Simulation summary

HfCl4 (P2/c), -1% biaxial strain in the (001) plane / LDA / electron effective mass 2.42 electron masses
C$_8$H$_{10}$N$_{14}$O$_4$ (P$\bar{1}$), +2% biaxial strain in the (001) plane, other dimensions held / r2SCAN+D4 (remark: doubtful) / electron effective mass 4.40 electron masses
KPH (P1), +3% uniaxial strain along [100] / vdW-DF2 / electron effective mass 0.47 electron masses
NaBaTiBiO6 (F-43m, No. 216), under biaxial strain of +1% in the (001) plane / HSE06 (remark: doubtful) / electron effective mass 0.34 electron masses
double perovskite MgLa$_2$GeO$_6$, -3% biaxial strain in the (0001) plane, other dimensions held / WC / electron effective mass 1.18 electron masses
GeNH$_6$F (R3m) / rev-vdW-DF2 / electron effective mass 0.60 electron masses
magnesium mercury zinc telluride MgHgZn$_3$Te$_5$ (Imm2) / WC / electron effective mass 0.08 electron masses
CdAlAsTe (R3m) / HSE12 / electron effective mass 0.12 electron masses
C5H11NO2 (P21/c) / HSE06+D3(BJ) / electron effective mass 0.98 electron masses
C$_{10}$F$_4$N$_4$S$_4$ (P2$_1$/c), on the lattice of C10H4N4S4 / HSE03 / electron effective mass 2.39 electron masses
C$_6$H$_6$BFO$_2$ (P2$_1$/c) / r2SCAN+D3(BJ) (remark: doubtful) / electron effective mass 2.81 electron masses
magnesium tin iodide MgSn$_2$I$_6$ (C2/m), on the lattice of MgGe2I6 / rev-vdW-DF2 / electron effective mass 0.47 electron masses
Lu2Bi4O9 (C2/m) / EV93 / electron effective mass 1.12 electron masses
Cd$_4$Zn$_4$Se$_7$Te (Pmm2) / MS0 / electron effective mass 0.10 electron masses
yttrium scandium aluminum nitride YScAl$_4$N$_6$ (Pm) / PBEsol / electron effective mass 0.32 electron masses
ZnTe (P6422), at 2 GPa / GLLB-SC / electron effective mass 0.07 electron masses; vs lab value: ZnTe (F-43m) at ambient pressure: electron mass = 0.13 m_e